Simulation summary

Calculations on a neutral O vacancy in LaAuOS in Cmme (32-atom cell) with r2SCAN+D4 (remark: doubtful: the moment doesn't fit the electron count, so bands are partly filled on this k-mesh) yield a net spin moment of the cell of 0.714 μB and a largest spin moment on one atom of 0.037 μB. With r²SCAN, we obtain for Mg2GeO4 in Fddd, #70 a volume of 11.1 Å³/atom. In experiments on Mg2GeO4 (Fd-3m), the volume is 10.01 Å³/atom (diffraction). Calculations on Hf substituting for Ti in Zr2Ti3Ir in R-3m (1 in 12) with r²SCAN yield a substitution energy of 0.30 eV. With vdW-DF3-opt1, we obtain for the (001) facet of BaSe3 in Cmcm, #63 (film thickness 5.8 Å) an electron affinity of 4.09 eV. With vdW-DF3-opt1, we obtain for HfZr3O in Pm-3m, #221 a density of states within about 0.4 eV of the Fermi level of 0.843 states/eV per atom. Calculations on the (100) surface of Ca2Pd3 in P4/mbm (7.0 Å film) with HSE06 (remark: doubtful: it includes the strain energy of another functional's geometry) yield a surface energy of 0.92 J/m2. Calculations on the (100) facet of CoPtNi2 in I-4m2, #119 (film thickness 7.2 Å) with r²SCAN yield a spin polarisation near the Fermi level of -73.09 % and a largest spin moment on one atom of 2.211 μB. With HSE06, we obtain for RbZnAuTe2 in Cmme (remark: doubtful) an electron effective mass of 0.37 m_e. Calculations on AgZn2Ga in P4/mmm, #123 with MACE-MPA-0 (machine-learned potential) yield a formation energy of -0.01 eV/atom. With PBEsol, we obtain for the (11-20) facet of SrRuAlO6 in P312, #149 (film thickness 10.0 Å) a work function of 6.26 eV. With AM05, we obtain for ordered GaP0.8As0.2 in I-4m2, #119 (remark: doubtful) an electron effective mass of 0.16 m_e. Calculations on the (11-20) facet of Y2PTe in P63/mmc, #194 (film thickness 4.1 Å) with PBEsol yield a surface energy of 1.03 J/m2.